Calculated properties

Calculations on CsLiS [P63/mmc, #194] with r²SCAN yield a harmonic mean of the directional hole effective masses of 0.997 mₑ.
With PBEsol, we obtain for Ba3Sc2WO9 [P-3m1, #164] an E_f of -3.14 eV/atom.
With PET-OMAD-S (machine-learned potential), we obtain for Rb2SiH6 [Fm-3m, #225] a frequency of the lowest Γ-point optical mode (negative values denote imaginary frequencies) of 86.21 cm^-1.
Calculations on Sc6Sn2C [Fm-3m] with r²SCAN yield an E_f of -0.72 eV/atom.
Calculations on MgHfZnGa [Pmmm, #47] (+1.5% equibiaxial strain in (010)) with AM05 yield a V/N of 17.4 Å³ per atom.
Calculations on Tl2VF6 [Fm-3m, #225] (ε_[111] = -0.8%, uniaxial) with r²SCAN yield a V/N of 17.1 Å³ per atom.
Calculations on WSSe [R3m] with PBEsol on HSE06 bands with spin–orbit coupling yield an electron mobility (directional average, 300 K) of 627.2 cm² V⁻¹ s⁻¹, an electron mobility in the ab plane at 300 K of 606.5 cm² V⁻¹ s⁻¹, a μn (∥ c, T = 300 K) of 668.7 cm² V⁻¹ s⁻¹, an electron mobility μn (avg. in strained plane, T = 300 K) of 606.5 cm² V⁻¹ s⁻¹, an out-of-plane electron mobility at 300 K under in-plane strain of 668.7 cm² V⁻¹ s⁻¹ and an orientation-averaged mobility of holes at 300 K of 390.5 cm² V⁻¹ s⁻¹.
With r²SCAN, we obtain for InAl3N2As2 [P3m1] (at 5 GPa) a relative volume change of -4.355 %.
With r²SCAN, we obtain for BaMg2Sb2O8 [R-3, #148] a harmonic mean of the directional hole effective masses of 1.741 mₑ.
With PET-OMat-S (machine-learned potential), we obtain for PtNi5 [Cmmm] (remark: without LO-TO splitting) a top zone-centre optical mode of 265 cm^-1.
With HSEsol, we obtain for CsScTe2 [P63/mmc, #194] a CBM effective mass of 0.49 mₑ.
Calculations on fergusonite YTaO4 [C2/c, #15] (ε_[100] = +2%, uniaxial) with PBEsol (remark: without LO-TO splitting) yield a top zone-centre optical mode of 797 cm^-1. As measured, unstrained YTaO4 (C2/c) has a highest zone-centre phonon of 825 cm⁻¹ (powder, Raman at room temperature).